When orthorhombic W3Mo4 (Fmmm) (biaxial ε∥ = +1.6%, (001) plane) is calculated with DFT-PBE, the calculated VBM–CBM gap is 0.00 eV.
When tetragonal WAl3 (I4/mmm) is calculated with DFT-PBE, the mean density of states in a window of roughly ±0.2 eV centred on EF is 0.659 states/eV per atom and the mean Fermi speed is 3.954 10⁵ m/s.
We ran PET-OMat-S (machine-learned potential) on monoclinic ZnAl2ZrN4 (Pm) and found that its modulus of rigidity (Hill average) is 73.40 GPa, its VRH Young's modulus is 190.7 GPa, its Poisson's ratio (Voigt–Reuss–Hill average) is 0.299, its longitudinal acoustic velocity (polycrystalline average) is 7.530 km/s, its aggregate shear-wave velocity VS is 4.033 km/s and its θD^el is 581.5 K.
When monoclinic RbFePBr (Cc) is calculated with DFT (LDA) (remark: doubtful: it includes the strain energy of another functional's geometry), the ΔEf is -0.61 eV atom⁻¹.
We ran rigid-ion Morse (force field) on rhombohedral ordered ZnSn0.5Ge0.5O3 (R3) and found that its elastic modulus C44 is 105.7 GPa, its Poisson's ratio (Voigt–Reuss–Hill average) is 0.279, its longitudinal acoustic velocity (polycrystalline average) is 7.227 km/s, its aggregate shear-wave velocity VS is 4.002 km/s and its θD^el is 611.8 K.
We ran vdW-DF-cx on CdI2-type PtSe2 (pressure: 2 GPa) (remark: without LO-TO splitting) and found that its highest phonon wavenumber at q = 0 (without LO–TO splitting) is 222 1/cm.
We ran PET-OMAD-S (machine-learned potential) on orthorhombic CaZn2NSb (Pmmm) and found that its B0 is 74 GPa.
When orthorhombic LiCuBr2 (Pmn2_1) is calculated with DFT-PBEsol, the static dielectric constant ε0 is 5.8.
When monoclinic In2Y3Al3N8 (Cm) is calculated with SevenNet-0 (machine-learned potential) (remark: without LO-TO splitting), the highest phonon wavenumber at q = 0 (without LO–TO splitting) is 703 1/cm.
When chalcopyrite CuInSe2 (I-42d) (biaxial ε∥ = +2%, (001) plane) is calculated with DFT-PBEsol, the lattice constant a is 5.882 Å, the c-axis length is 11.30 Å, the ρ_calc is 5.715 g/cc, the average distance from each atom to its closest neighbor is 2.463 Å, the minimum first-shell distance around In is 2.630 Å and the maximum first-shell In–neighbour separation r_max is 2.630 Å. As measured, unstrained CuInSe2 (I-42d) has a = 5.781, c = 11.642 Å. As measured, unstrained CuInSe2 (chalcopyrite, I-42d) has a density of 5.77 g/cm³.
We ran DFT-PBEsol on epsilon-TiH2 and found that its elastic modulus C13 is 126.3 GPa, its elastic modulus C33 is 170.9 GPa, its elastic modulus C44 is 22.08 GPa, its Poisson's ratio (Voigt–Reuss–Hill average) is 0.416, its longitudinal acoustic velocity (polycrystalline average) is 6.853 km/s and its aggregate shear-wave velocity VS is 2.596 km/s.
We ran DFT-PBE on tetragonal TmFe4P2 (P4_2/mnm) and found that its ΔEf is -0.71 eV atom⁻¹.
We ran DFT-PBE on Si2SnGe (P31m) and found that its calculated VBM–CBM gap is 0.28 eV.
When cubic Ni3S4 (Fd-3m) is calculated with MACE-MPA-0 (machine-learned potential), the ΔEf is -0.38 eV atom⁻¹. Measurements on it find a formation enthalpy of -301.1 kJ/mol, or -0.4458 eV/atom (298.15 K, assessed value in thermochemical tables).
We ran DFT-r2SCAN on monoclinic GaAl6PAs6 (Cm) (remark: doubtful) and found that its effective mass of electrons is 0.33 m_e.
We ran r2SCAN+D3(BJ) on hexagonal In2NP (P-6m2) (remark: doubtful) and found that its mean density of states in a window of roughly ±0.2 eV centred on EF is 0.111 states/eV per atom.
We ran PBE+D3(BJ) on trigonal ordered In0.25Ga0.75Te0.5Se0.5 (P3m1) (biaxial ε∥ = -2.4%, (0001) plane) and found that its cell volume per atom is 27.5 Å^3/atom.
When orthorhombic LaZnSn (Ima2) is calculated with DFT-PBEsol, the ΔEf is -0.56 eV atom⁻¹.
We ran GFN1-xTB (tight binding) on AlAs (+1.5% strain applied along the [111] axis) (remark: without LO-TO splitting) and found that its highest phonon wavenumber at q = 0 (without LO–TO splitting) is 335 1/cm. In the lab, unstrained AlAs (zinc blende, F-43m) shows a highest zone-centre phonon of 363 cm⁻¹ (Raman).
We ran DFT-PBEsol on CdPdAl2 (Fm-3m) and found that its cell volume per atom is 16.1 Å^3/atom.
We ran DFT-PBEsol on rhombohedral BAlNP (R3m) (biaxial ε∥ = +1%, (0001) plane) (remark: without LO-TO splitting) and found that its highest phonon wavenumber at q = 0 (without LO–TO splitting) is 851 1/cm.
We ran PBE0@PBE on orthorhombic Pb2LaNbO6 (Pmm2) (-2% strain applied along the [001] axis) and found that its calculated VBM–CBM gap is 3.57 eV.
When cubic SrTiO3 (+1.5% strain along the [111] axis, no transverse cell relaxation) is calculated with rev-vdW-DF2, the E_strained − E_unstrained is 2.757 meV per atom and the uniaxial stress (tension positive) is 4.798 GPa.
We ran PBEsol+D3 on BiSbSeTe2 (Cm) (+3% biaxial strain in the (001) plane) and found that its calculated VBM–CBM gap is 0.30 eV.
We ran DFT-PBEsol on monoclinic HgZn5Te6 (Cm) (biaxial ε∥ = -2%, (100) plane) and found that its cell volume per atom is 28.2 Å^3/atom.
When cubic Rb2TlBiCl6 (Fm-3m) is calculated with DFT-PBEsol, the ρ_calc is 3.700 g/cc, the average distance from each atom to its closest neighbor is 2.972 Å, the lattice constant a is 11.27 Å and the average of the 12 shortest interatomic distances from the Rb site is 3.986 Å.
When monoclinic Ta2I2F11 (C2) is calculated with r2SCAN+D3(BJ), the ΔEf is -2.92 eV atom⁻¹.
We ran DFT-r2SCAN on monoclinic Nb3W3Co6Ag (Cm) (shear strain of +2.25% between the [010] and [001] directions) and found that its average distance from each atom to its closest neighbor is 2.457 Å, its minimum first-shell distance around Co is 2.354 Å and its maximum first-shell Co–neighbour separation r_max is 3.129 Å.
We ran DFT (LDA) on IrAl3 (R-3m) (-1.6% uniaxial strain along [1-100]) (remark: doubtful) and found that its mean Fermi speed is 6.404 10⁵ m/s.
We ran DFT-PBE on paratellurite (TeO2) (biaxial ε∥ = +1.6%, (001) plane) (remark: without LO-TO splitting) and found that its highest phonon wavenumber at q = 0 (without LO–TO splitting) is 727 1/cm. Experimentally, unstrained TeO2 (alpha-TeO2 tetragonal, P41212) has a highest zone-centre phonon of 784 cm⁻¹ (single crystal, polarized Raman).
When hexagonal InTe (P6_3/mmc) is calculated with DFT (LDA) (remark: doubtful: it includes the strain energy of another functional's geometry), the ΔEf is -0.27 eV atom⁻¹. Experimentally, InTe (I4/mcm) has a formation enthalpy of -17.2 kcal/mol (298 K).
When rhombohedral NiFe (R-3m) is calculated with DFT-PBEsol, the mean density of states in a window of roughly ±0.2 eV centred on EF is 0.894 states/eV per atom, the mean Fermi speed is 3.536 10⁵ m/s, the spin polarization around the Fermi energy is -48.02 % and the max. atomic spin moment ms is 2.431 μ_B. Experiment gives Fe0.5Ni0.5 (alloy, Fm-3m) an ordered moment of 2.6 μB (for Fe, neutron diffraction and magnetometry).